DFT results

DFT-LDA predicts that NbSbTe$_8$ (#89) (1 + 1 superlattice) has a density of states within about 0.4 eV of the Fermi level of 0.407 states/eV per atom.
vdW-DF-cx gives Bi$_2$Au$_2$PNCl$_2$ (#160) (2 + 2 superlattice) a theoretical band gap of 0.00 eV.
r2SCAN meta-GGA predicts that Sr2ScReO6 (Fm-3m) (remark: doubtful) has a net magnetic moment of 0.20 μB/atom.
DFT (PBEsol) predicts that anatase hafnium dioxide has a theoretical band gap of 4.33 eV. As measured, HfO2 (amorphous) has a band gap of 5.7 eV (electron energy loss spectroscopy).
DFT (PBE) predicts that PdPtGe$_2$ (#31) has a density of 11.09 g/cm³, a mean distance to the nearest neighbour of 2.512 Å, a lattice constant a of 3.696 Å, a lattice constant b of 5.801 Å, a lattice constant c of 6.238 Å and a mean distance from Pd to its 10 nearest neighbours of 2.769 Å.
DFT-LDA predicts that AgCd (#187) (1 + 1 superlattice) has a volume of 17.4 Å³/atom. In the lab, AgCd (Pm-3m) shows a volume of 18.46 Å³/atom (diffraction).
rev-vdW-DF2 predicts that a two-dimensional crystal of SnSTe (two layers, parallel, Te over Sn) has a density of states within about 0.2 eV of the Fermi level of 0.427 states/eV per atom and a binding energy of the two layers of 0.316 J/m².
MACE-MPA-0 (machine-learned potential) predicts that Sc$_2$YLaO$_6$ (#164) (1 + 1 superlattice) has a bulk modulus of 142 GPa.
DFT-LDA predicts that ordered Al$_{0.5}$Ga$_{0.5}$PO$_4$ (#5) (1 + 1 superlattice) has a hole mass (harmonic mean over directions) of 3.008 m_e.
DFT (PBEsol) predicts that ordered Cd$_{0.5}$Zn$_{0.5}$Se$_{0.5}$Te$_{0.25}$S$_{0.25}$ (#156) (1 + 1 superlattice) has a density of 5.447 g/cm³, a mean distance to the nearest neighbour of 2.489 Å, a lattice constant a of 4.157 Å, a lattice constant c of 13.71 Å, a mean distance from Te to its 4 nearest neighbours of 2.632 Å and a mean distance from S to its 4 nearest neighbours of 2.483 Å.
BLYP gives HgAs$_2$ (#98) a theoretical band gap of 0.00 eV.
DFT (PBE) predicts that Cu (Fm-3m) has a volume of 12.0 Å³/atom. Measurements on it find a volume of 11.50 Å³/atom (diffraction).
HSE06 hybrid DFT gives a sheet of MoTe2 a theoretical smallest direct gap of 1.646 eV.
SevenNet-l3i5 (machine-learned potential) predicts that AgNaSe (#129) (1 + 1 superlattice) has a shear modulus (Hill average) of 10.20 GPa, a Young's modulus (Hill average) of 27.90 GPa, a Poisson's ratio (Hill average) of 0.368, a longitudinal speed of sound in a polycrystal of 3.189 km/s, a transverse speed of sound in a polycrystal of 1.459 km/s and an elastic Debye temperature of 169.1 K.
DFT (PBE) predicts that Zr$_4$H$_7$O (#215) has a volume of 9.6 Å³/atom.
DFT (PBEsol) gives aluminium arsenide a volume of 22.9 Å³/atom. As measured, AlAs (F-43m) has a volume of 22.67 Å³/atom (diffraction).